- SbI3, two-dimensional structure, isotropic in-plane strain of +0.8%: PBEsol (remark: without LO-TO splitting) highest zone-center phonon 179 cm⁻¹
- CoPt3Ni2Cu6 (space group Pmm2, no. 25): EAM (force field) lowest optical phonon at the zone centre (negative if imaginary) 44.94 cm⁻¹
- ordered NbSe0.5Te1.5, two-dimensional structure: LDA density of states within about 0.2 eV of the Fermi level 0.916 states/eV per atom
- ordered W0.5Mo0.5S2 (space group R3m, no. 160), (0001) in-plane biaxial strain of +3%: PET-OMat-S+D3(BJ) (machine-learned potential) volume 18.3 Å³ per atom
- InSbSe3 (space group Cm), at 0.5 GPa: PET-OMAD-S (machine-learned potential) volume 31.8 Å³ per atom
- In2S3 (space group Cc, no. 9): r2SCAN (remark: without LO-TO splitting) highest zone-center phonon 358 cm⁻¹; vs measured: In2S3 (tetragonal defect spinel, I41/amd): highest zone-centre phonon 367 cm⁻¹ (Raman scattering)
- CaPd2Ge2 (space group I4/mmm), +1.5% biaxial strain in the (001) plane: SCAN calculated band gap 0.00 eV; vs measured: unstrained CaPd2Ge2 (I4/mmm): band gap 0 eV (a metal, no gap)
- WTiSe4 (space group P-6m2, no. 187): GFN1-xTB (tight binding) (remark: doubtful: it relaxed to a cell whose proportions differ from the given one's by over 8%) volume 18.8 Å³ per atom
- BiNbS2Se2, sheet, +4.5% biaxial strain in its plane: revPBE (remark: doubtful) ionization energy 5.98 eV
- WAs2 (space group I4/mmm, no. 139): r2SCAN density of states within about 0.2 eV of the Fermi level 0.780 states/eV per atom, mean Fermi velocity 4.847 10⁵ m/s
- Ba3Ti2SnO9 (space group Pmm2, no. 25), uniaxially strained by -0.8% along [100]: PBE energy relative to the unstrained cell 0.616 meV/atom, uniaxial stress, positive in tension -1.662 GPa
- ordered ZnSn0.5Ge0.5O3 (space group R3, no. 146): PBE+U electron effective mass 0.19 electron masses
- MoSeTe (space group P63mc, no. 186), at 8 GPa: rev-vdW-DF2 lowest optical phonon at the zone centre (negative if imaginary) 44.51 cm⁻¹
- ZrVC2 (space group P4/mmm, no. 123): PBEsol resistivity times mean free path, ρλ (mean over directions) 10.47 10⁻¹⁶ Ω m², resistivity times mean free path, ρλ (in the basal plane) 12.56 10⁻¹⁶ Ω m², resistivity times mean free path, ρλ (along c) 7.861 10⁻¹⁶ Ω m², Poisson's ratio (Hill average) 0.215, longitudinal speed of sound in a polycrystal 8.862 km/s, transverse speed of sound in a polycrystal 5.337 km/s
- CdSnO2 (space group Pm, no. 6): HSE06@PBE calculated smallest direct gap 1.246 eV
- Nd2O2Te (space group P-3m1, no. 164): PBEsol density 7.413 g/cm³, mean distance to the nearest neighbour 2.487 Å, lattice constant a 3.961 Å, lattice constant c 7.388 Å, mean distance from the Te site to its 6 nearest neighbours 3.213 Å
- TaNbP2 (space group Pc), -2% biaxial strain in the (001) plane: PET-OMat-S+D3(BJ) (machine-learned potential) lowest optical phonon at the zone centre (negative if imaginary) 135.5 cm⁻¹
- CuGaS2 (space group P4/mmm, no. 123), uniaxially strained by +2% along [001]: CHGNet 0.3.0 (machine-learned potential) volume 16.6 Å³ per atom; vs measured: unstrained CuGaS2 (I-42d): volume 18.75 Å³/atom (diffraction)
- BiSbSTe2 (space group Pm, no. 6), (001) in-plane biaxial strain of +0.75%: PBEsol energy relative to the unstrained cell 0.677 meV/atom, mean in-plane stress, positive in tension 0.476 GPa
- FeCr2Te4 (space group Fd-3m, no. 227): MACE-MPA-0 (machine-learned potential) volume 26.0 Å³ per atom
- TiO (space group P-6m2, no. 187): PBEsol density 5.619 g/cm³, mean distance to the nearest neighbour 2.134 Å, lattice constant a 2.791 Å, lattice constant c 2.797 Å, shortest distance from Ti to another atom 2.134 Å; vs measured: TiO (NaCl structure, Fm-3m): density 4.93 g/cm³ (about 16% of lattice sites vacant)
- GaAlN2 (space group Pmc21), -1% uniaxial strain along [010]: PBEsol static dielectric constant 9.4
- BaSnF4 (space group P4/nmm), on the lattice of PbSnF4: rev-vdW-DF2 mean distance to the nearest neighbour 2.327 Å, mean distance from the Ba site to its 4 nearest neighbours 2.612 Å
- SrCaHf2O6 (space group P4/mmm): PBEsol density 7.074 g/cm³, mean distance to the nearest neighbour 2.211 Å, lattice constant a 5.777 Å, lattice constant c 4.084 Å, mean distance from the Hf site to its 6 nearest neighbours 2.042 Å
- ScNbN2O (space group Cmmm), +1% uniaxial strain along [010]: PBE longest distance from Sc to its first shell of neighbours 1.878 Å, mean transverse strain -0.364 %
- Ge2SSe, sheet, +1% biaxial strain in its plane: LDA electron affinity 3.60 eV
- ordered PbZr0.5Hf0.5O3 (space group Pmm2, no. 25), (001) in-plane biaxial strain of -2%: MACE-MPA-0 (machine-learned potential) volume 14.7 Å³ per atom
- c-Hf3N4, +2% biaxial (111) strain at constant perpendicular cell length: PBE electron effective mass 0.41 electron masses
- Ba2TiSi2O8 (space group P4bm): PBE calculated band gap 3.86 eV
- tetragonal LaOCl (space group P4/nmm), -1.5% biaxial strain in the (001) plane: PBE lattice constant a 4.067 Å, lattice constant c 7.128 Å, density 5.360 g/cm³, mean distance to the nearest neighbour 2.651 Å, shortest distance from O to its first shell of neighbours 2.382 Å, longest distance from O to its first shell of neighbours 2.382 Å; vs measured: unstrained LaOCl (PbFCl type, P4/nmm): a = 4.113, c = 6.871 Å (X-ray diffraction), density 5.41 g/cm³ (X-ray density from lattice constants, X-ray diffraction)
- dreyerite (BiVO4), uniaxially strained by -2.4% along [110]: GLLB-SC hole mass (harmonic mean over directions) 0.896 m_e
- ordered Sn0.75Ge0.25O2 (space group Pmmm, no. 47): HSE06@PBE calculated band gap 2.53 eV